Calculated properties

the Co1 H6 La1 Sr1 (110) surface (F-43m) (slab thickness = 7.7 Å) was studied in DFT (PBEsol), where its surface energy equals 0.86 J/m².

K replacing Ba (K_Ba) in Ba2 Ga4 Pd3 Sn1 (C222) (1-in-6 replacement) was studied in DFT (PBEsol), where its substitution energy equals 1.55 eV.

Within hybrid DFT (HSE06), As replacing S (As_S) in Ba1 Co1 O1 S1 (P2_1/m) (1-in-8 replacement) is found to have a computed widest gap near the Fermi level of 1.406 eV, a computed gap between filled and empty levels of 1.406 eV, a net spin moment of the cell of 1 μB and a largest spin moment on one atom of 2.505 μB. Measurements on undoped Ba1 Co1 O1 S1 (Cmcm) find a band gap of 1.3 eV (single crystal, 295 K, optical conductivity from reflectance).

the Fe4 Si2 Y1 (100) surface (P4_2/mnm) (slab thickness = 7.0 Å) was studied in PBEsol+DMFT, where its largest lasting moment of a d shell in the paramagnet equals 1.564 μB, its largest instantaneous moment of a d shell equals 2.237 μB and its mass enhancement of the quasiparticles equals 2.570.

Ga1 P1 (P4_2/mnm) was studied in DFT (r2SCAN), where its computed band gap equals 1.43 eV. As measured, Ga1 P1 (phase not stated) has a band gap of 2.34 eV (indirect, valence band top at zone centre to X).

Within DFT (LDA), P substituting for O in α-PbO2-type SnO2 (Pbcn) (1 in 16) (remark: doubtful: it includes the strain energy of another functional's geometry) is found to have a substitution energy of 5.40 eV.

Within r²SCAN+rVV10, the delafossite AgAlO2 (10-10) surface (R-3m) (slab thickness = 5.8 Å) is found to have a work function of 5.77 eV.

Within HISS, Ga replacing In (Ga_In) in beta-W-type Nb3In (1-in-8 replacement) is found to have a density of states within about 0.4 eV of the Fermi level of 0.970 states/eV per atom.

the Cu4 Ga1 Y5 (110) surface (P4/mmm) (slab thickness = 7.3 Å) was studied in DFT (LDA), where its work function equals 3.58 eV.

Ge4 Ru2 Y3 (C2/m) was studied in DFT (PBEsol), where its elastic Debye temperature equals 348.7 K.

the Au2 Zn3 (100) surface (Fdd2) (slab thickness = 6.9 Å) was studied in DFT (PBEsol), where its density of states within about 0.2 eV of the Fermi level equals 0.248 states/eV per atom.

the Cl1 F2 Ge1 Rb1 (010) surface (P2_1/m) (slab thickness = 18.0 Å) was studied in DFT (r2SCAN), where its ionization potential equals 6.13 eV.

Within DFT (PBEsol), Ag1 Al4 Ir1 Ni1 Pt1 (Amm2) is found to have a volume of 13.8 Å³ per atom.

Within DFT (r2SCAN), Cs1 Na2 Rb1 S4 Zn2 (C2) is found to have a formation energy of -1.23 eV per atom.

Within SOGGA, a neutral Pd antisite on the Se site (Pd_Se) (next to 3 Pd) in Pd2 Se3 Sn1 Te3 (Cm) (27-atom supercell) (remark: doubtful) is found to have a density of states within about 0.4 eV of the Fermi level of 0.444 states/eV per atom.

Within HSEsol, In1 La2 (Pnma) is found to have a density of states within about 0.4 eV of the Fermi level of 0.892 states/eV per atom.